DFT results

Q: What does r2SCAN give for a (101)-oriented slab of Pd$_{2}$AgCu$_{3}$ (parent-cubic {310} orientation, thickness of about 8 Å, with replacement of the outermost copper by gold)?
A: The work function is 4.71 eV.

Q: What does r2SCAN give for a neutral indium-site vacancy (site 6 of 6) in In$_{2}$NAs [P1] (cell size N$_{atoms}$ = 24)?
A: The largest shift of a host atom is 0.455 Å.

Experiment gives undoped BaZrO3 (perovskite, Pm-3m) a band gap of 5.0 eV (powder, optical spectroscopy).
Q: What does HSE06 give for gallium incorporated on the zirconium sublattice in BaZrO$_{3}$ (barium zirconate) [I4/mcm] (1 out of 6)?
A: The calculated widest gap near the Fermi level is 4.545 eV, the calculated gap between filled and empty levels is 0.000 eV and the largest spin moment on one atom is 0.132 μB.

Q: What does v2-sregTM give for a neutral silicon-site vacancy (site 1 of 2) in W$_{3}$MoSi$_{2}$C$_{6}$ [P3m1] (cell size N$_{atoms}$ = 48)?
A: The density of states within about 0.4 eV of the Fermi level is 0.432 states/eV per atom.

Task: estimate the PBEsol result for a neutral vanadium-site vacancy in ZrTaV$_{4}$ [F$\bar{4}$3m] (cell size N$_{atoms}$ = 24).
Answer: density of states within about 0.4 eV of the Fermi level 1.373 states/eV per atom

Task: estimate the HSE06 result for a neutral native gold interstitial in Zr$_{4}$AuGa [P4/mcc] (24-atom cell, chemical potentials of the pure elements) (remark: doubtful: it includes the strain energy of another functional's geometry).
Answer: formation energy 1.88 eV

Task: estimate the r2SCAN+D3(BJ) result for Hf$_{3}$TiS$_{2}$Se$_{6}$ [C2/m].
Answer: calculated smallest direct gap 0.334 eV

Q: What does revTPSS give for CaFe$_{2}$SiP [I4mm]?
A: The calculated band gap is 0.00 eV.

Q: What does HISS give for the (010) HgZn$_{2}$SSe$_{2}$ surface [Imm2] (8.1 Å thick layer)?
A: The ionization energy is 6.19 eV.

Q: What does r2SCAN give for a (001)-oriented slab of MgRuO$_{4}$ (about 10 Å thick, orientation given in the ordered crystal's axes, with selenium in place of the outermost oxygen) (remark: doubtful)?
A: The work function is 5.54 eV.

Q: What does HSE06 give for a neutral Ga-on-Si antisite in Ba2Ga3Si [Fmmm] (24-atom cell)?
A: The density of states within about 0.4 eV of the Fermi level is 0.387 states/eV per atom.

Task: estimate the MACE-MPA-0+D3(BJ) (machine-learned potential) result for Sr8S2Te5Se [Immm].
Answer: volume 33.2 Å³/atom

Q: What does r2SCAN+D3(BJ) give for iridium incorporated on the tantalum sublattice in Ta$_{2}$PdS$_{6}$ [C2/m] (1 out of 6)?
A: The lattice constant a is 11.81 Å, the lattice constant b is 3.251 Å, the lattice constant c is 9.889 Å, the mean distance from the doped site to its 7 nearest neighbours is 2.437 Å and the change in volume per atom is -1.029 %.

Task: estimate the r2SCAN result for zirconium incorporated on the tantalum sublattice in TaIrSi [Pnma] (1 out of 8).
Answer: density of states within about 0.4 eV of the Fermi level 0.318 states/eV per atom

Task: estimate the r2SCAN+SOC result for calcium incorporated on the platinum sublattice in Pt$_{2}$CuAl [P4/mmm] (1 out of 16).
Answer: density of states within about 0.4 eV of the Fermi level 0.250 states/eV per atom

Task: estimate the r2SCAN+rVV10 result for the (101) surface of Zr4CuGa [P4/mcc] (4.1 Å film).
Answer: work function 3.66 eV